| Formula | Space group | measured | Functional | Theoretical smallest direct band-gap energy E_g,dir [eV] |
|---|---|---|---|---|
| WAsTe | R3̄m, No. 166 | - | HSE06 | 1.15 |
| vanadia | Cmcm, No. 63 | V2O5 (Pmmn): smallest direct gap 2.3 eV (powder, diffuse reflectance) | r2SCAN+rVV10 | 2.69 |